Computed values

We ran DD-r2SCANH on gallium niobium oxide (GaNbO$_4$) (No. 12) and found that its calculated max. energy gap near E$_F$ is 6.208 eV and its calculated electronic gap between occupied and empty levels is 6.208 eV. We ran BLYP on Ir substituting for Rh (8-fold site) in Rh3NiZn4 (P4/mmm) (1 in 12) (remark: doubtful) and found that its electronic density of states near the Fermi level (within about 0.4 eV) is 0.596 states/eV per atom. When a Ga substitutional on In (Ga$_{\mathrm{In}}$) in indium aluminum arsenide (InAl$_2$As$_3$) (No. 9) (on 1 of 8 sublattice sites) is calculated with HISS, the calculated max. energy gap near E$_F$ is 2.426 eV and the calculated electronic gap between occupied and empty levels is 2.426 eV. We ran DFT-PBEsol on Zr$_3$Pt$_2$AuAl$_3$ intermetallic (No. 157) and found that its electronic density of states near the Fermi level (within about 0.4 eV) is 0.528 states/eV per atom. When Cu$_4$ZnCdSi$_2$S$_4$Se$_4$ (No. 1) is calculated with DFT-PBEsol (remark: doubtful: it relaxed to a cell whose proportions differ from the given one's by over 8%), the mean atomic volume is 19.6 Å³ per atom. When cesium potassium cadmium fluoride (CsK$_2$CdF$_5$) (No. 71) is calculated with hybrid DFT (HSE06), the calculated max. energy gap near E$_F$ is 6.419 eV and the calculated electronic gap between occupied and empty levels is 6.419 eV. When an In substitutional on Au (In$_{\mathrm{Au}}$) (5-fold site) in Sr$_2$Au$_3$AgGa$_4$ intermetallic (No. 21) (on 1 of 9 sublattice sites) is calculated with DFT (LDA), the electronic density of states near the Fermi level (within about 0.4 eV) is 0.438 states/eV per atom. We ran hybrid DFT (HSE06) on scandium hafnium zirconium nitride (Sc$_2$Hf$_3$Zr$_3$N$_8$) (No. 69) (remark: doubtful: it includes the strain energy of another functional's geometry) and found that its ΔE$_{mix}$ vs. Pm$\bar{3}$m ScZr$_3$N$_4$ and Pm$\bar{3}$m ScHf$_3$N$_4$ is -1.709 meV atom⁻¹. When the (110) surface of MgMnAu2 (P4/mmm) (6.8 Å film) is calculated with hybrid DFT (HSE06), the vacuum work function is 4.16 eV. As measured, bulk Pt (Fm-3m) has a band gap of 0 eV (a metal, no gap). We ran hybrid DFT (HSE06) on the (311) surface plane of face-centered cubic Pt (9.5 Å thick film) and found that its calculated bandgap energy is 0.00 eV. When the (110) surface plane of gold oxide (AuO) (No. 14) (10.9 Å thick film) is calculated with DFT (r2SCAN), the vacuum work function is 6.44 eV. When the (100) surface plane of potassium bismuth oxide (KBiO$_2$) (No. 15) (12.8 Å thick film) is calculated with TPSS, the calculated bandgap energy is 2.13 eV. When a W substitutional on Sr (W$_{\mathrm{Sr}}$) (5-fold site) in strontium oxide (Sr$_5$O$_4$) (No. 87) (on 1 of 20 sublattice sites) is calculated with HISS (remark: doubtful: differences from other cells or methods may come from unequal k-meshes, smearings or other settings), the maximum site-projected spin moment is 1.905 Bohr magnetons. We ran HSE12s on a Mg substitutional on Zn (Mg$_{\mathrm{Zn}}$) in Mn$_6$ZnGeN$_2$ (No. 123) (on 1 of 4 sublattice sites) and found that its net spin magnetic moment per cell is 100.2 Bohr magnetons and its maximum site-projected spin moment is 4.020 Bohr magnetons. When a neutral Al-on-Ga antisite (site 4 of 4) in Ga2Al2N3As (Cm) (32-atom cell, from the pure elements) is calculated with vdW-DF2 (remark: doubtful: it includes the strain energy of another functional's geometry), the E$_{form}$ is -1.88 eV. When Rb$_2$Cu$_2$Mn$_2$TeS$_3$ (No. 5) is calculated with DFT (r2SCAN) (remark: not the ground state), the magnetic moment is 1.00 Bohr magnetons per atom. We ran DFT (r2SCAN) on the (110) surface plane of yttrium scandium germanide (YScGe$_2$) (No. 26) (9.4 Å thick film) and found that its electronic density of states near the Fermi level (within about 0.2 eV) is 0.409 states/eV per atom. When Hf$_2$ZrC$_2$N (No. 164) is calculated with DFT (r2SCAN), the lattice parameter a is 3.273 angstrom, the lattice constant c is 8.031 angstrom, the ρ$_{calc}$ is 10.84 g cm⁻³, the average distance from each atom to its closest neighbor is 2.287 angstrom and the smallest interatomic separation is 2.258 angstrom. When a neutral B interstitial in Sr2Zn4GaSn3 (P-4m2) (30-atom cell, from the pure elements) is calculated with DFT-PBEsol, the E$_{form}$ is 2.49 eV. When the (001) surface plane of cadmium zirconium fluoride (CdZrF$_6$) (No. 225) (4.2 Å thick film) is calculated with WC, the ionization energy is 8.92 eV. When YRhPt$_2$ intermetallic (No. 123) is calculated with r2SCAN-L, the electronic density of states near the Fermi level (within about 0.4 eV) is 0.865 states/eV per atom. When the (110) surface plane of scandium palladium oxide (Sc$_3$PdO) (No. 63) (6.4 Å thick film) is calculated with hybrid DFT (HSE06) (remark: doubtful: it includes the strain energy of another functional's geometry), the surface energy is 1.37 J/m^2. When the (010) surface of ScO2 (C2/m) (8.4 Å film) is calculated with DFT (r2SCAN), the calculated E$_g$ (direct) is 3.213 eV. We ran DFT-PBEsol on Mg$_2$Pd$_3$Zn intermetallic (No. 123) and found that its enthalpy of formation is -0.66 eV atom⁻¹. We ran DFT (r2SCAN) on a (110) surface slab of cesium thallium manganese chloride (Cs$_2$TlMnCl$_6$) (≈8-Å-thick layer with the outermost Cl substituted by F, indices in the ordered crystal's lattice basis) and found that its maximum site-projected spin moment is 3.349 Bohr magnetons. We ran PET-OMat-S (machine-learned potential) on InAl$_2$GaBP$_5$ (No. 8) and found that its enthalpy of formation is -0.26 eV atom⁻¹. When a neutral Mg vacancy (V$_{\mathrm{Mg}}$) (site 3 of 3) in strontium magnesium tin nitride (SrMg$_3$SnN$_4$) (No. 8) (27 atoms/cell) is calculated with hybrid DFT (HSE06), the calculated electronic gap between occupied and empty levels is 0.221 eV, the net spin magnetic moment per cell is 2 Bohr magnetons and the maximum site-projected spin moment is 0.556 Bohr magnetons. When the (001) surface plane of Sc$_3$SeS$_2$ (No. 71) (22.2 Å thick film) is calculated with DFT (LDA) (remark: doubtful: it includes the strain energy of another functional's geometry), the surface energy is 1.48 J/m^2. When Zr$_2$AsN (No. 123) is calculated with DFT-PBEsol, the mean atomic volume is 16.1 Å³ per atom. We ran DFT (r2SCAN) on the (001) surface plane of Au$_8$AgIn$_2$ intermetallic (No. 71) (17.7 Å thick film) and found that its electronic density of states near the Fermi level (within about 0.2 eV) is 0.311 states/eV per atom. When the neutral Sn self-interstitial (Sn$_{\mathrm{i}}$) in cadmium tin oxide (Cd$_6$SnO$_8$) (No. 225) (30 atoms/cell) is calculated with hybrid DFT (HSE06), the calculated max. energy gap near E$_F$ is 1.077 eV and the calculated electronic gap between occupied and empty levels is 0.000 eV. When a Pb substitutional on Ag (Pb$_{\mathrm{Ag}}$) in AgH$_3$NBr (No. 11) (on 1 of 8 sublattice sites) is calculated with DFT (LDA) (remark: doubtful: it includes the strain energy of another functional's geometry), the substitutional energy is 0.53 eV.